r2SCAN gives Ru2Co2Ni (space group P2/m) a smallest first-neighbour distance of cobalt of 2.437 Å and a longest Co–X distance (X = first-shell neighbor) of 2.638 Å.
rev-vdW-DF2 gives 3R-indium(II) selenide (uniaxially strained by -2.4% along [11-20]) a total energy per atom referenced to zero strain of 3.087 meV atom⁻¹ and a longitudinal stress in uniaxial tension (+) or compression (−) of -1.344 GPa.
r2SCAN+D3(BJ) predicts that ordered CdS0.25Se0.75 (space group R3m, rhombohedral) (ε_biax = +2% in the (0001) plane, all other strains zero) has a total energy per atom referenced to zero strain of 8.313 meV atom⁻¹ and an average in-plane stress (σ_xx + σ_yy)/2 (tensile > 0) of 2.327 GPa.
PBEsol gives Na2ZnSiS2Se2 (space group Fmm2) a frequency of the lowest Γ-point optical mode (negative values denote imaginary frequencies) of 60.57 cm^-1.
PBEsol predicts that Ba3NiO4 (space group R-3c, rhombohedral) (under uniaxial strain of +2.4% in the [11-20] direction, other dimensions fixed) has a frequency of the lowest Γ-point optical mode (negative values denote imaginary frequencies) of 56.02 cm^-1.
HSE06 predicts that tetragonal iron hemiboride (space group I4/mcm, tetragonal) (at p = 16 GPa) has a N(E) within ~0.2 eV of E_F of 0.227 states/eV per atom, a spin polarization near E_F of -7.74 % and a maximum site-projected spin moment of 2.744 μB. Measurements on Fe2B (tetragonal CuAl2-type, I4/mcm) at ambient pressure find an ordered moment of 1.9 μB (for Fe).
PBEsol gives Ba2O4V (space group I4/mmm, tetragonal) ((100) in-plane biaxial strain of +2%) a N(E) within ~0.2 eV of E_F of 0.405 states/eV per atom, a spin polarization near E_F of 83.55 %, a maximum site-projected spin moment of 0.618 μB, a total energy per atom referenced to zero strain of 6.918 meV atom⁻¹ and an average in-plane stress (σ_xx + σ_yy)/2 (tensile > 0) of 3.622 GPa.
PBEsol gives Al3Mn2Ni (space group P4/mmm, tetragonal) (remark: without LO-TO splitting) a highest Γ-point phonon frequency of 346 cm^-1.
LDA predicts that Ag2GaInO4 (space group R-3m, rhombohedral) (periodic 1/1 multilayer) has a harmonic average of the effective mass of holes over crystal directions of 0.748 m0.
PBEsol predicts that CoSe2V6 (space group P-62m, hexagonal) has a bulk modulus K of 194 GPa.
PBEsol predicts that Ce2Rh (space group R-3m) has a N(E) within ~0.2 eV of E_F of 2.483 states/eV per atom, an average v_F of 1.525 10⁵ m/s, an elastic tensor component C11 of 93.14 GPa, an elastic tensor component C12 of 85.59 GPa, an elastic tensor component C13 of 64.43 GPa and an elastic tensor component C33 of 152.5 GPa.
PBEsol+DMFT gives C54-titanium disilicide ((001) in-plane biaxial strain of -3.6%) a max. long-lived d moment (PM state) of 0.072 μB, a highest instantaneous on-site magnetic moment of the d electrons of 1.645 μB and a quasiparticle mass enhancement factor m*/m_b of 1.090.
PET-MAD-S 1.6 (machine-learned potential) predicts that RbRhS2 (space group R-3m, rhombohedral) has a frequency of the lowest Γ-point optical mode (negative values denote imaginary frequencies) of 85.28 cm^-1, a lattice thermal conductivity (κ_xx + κ_yy + κ_zz)/3 at 300 K of 8.968 W/(m K), a lattice thermal conductivity κ_⊥ (normal to c) at 300 K of 11.14 W/(m K), a κ_L along the c axis at 300 K of 4.620 W/(m K) and an average lattice thermal conductivity of the isotopically pure crystal at 300 K of 9.131 W/(m K).
r2SCAN gives CdCl2F2Rb2 (space group I4/mmm, tetragonal) a ΔH_f of -2.38 eV per atom.
PBEsol predicts that Bi2O2S (bismuth oxysulphide) (space group P-3m1, trigonal) ((0001) in-plane biaxial strain of -1%) has a theoretical lowest direct bandgap of 2.029 eV.
HSE06+D3(BJ) predicts that Hg3SbAs2P3 (space group P31m) has a ΔH_f of 0.13 eV per atom.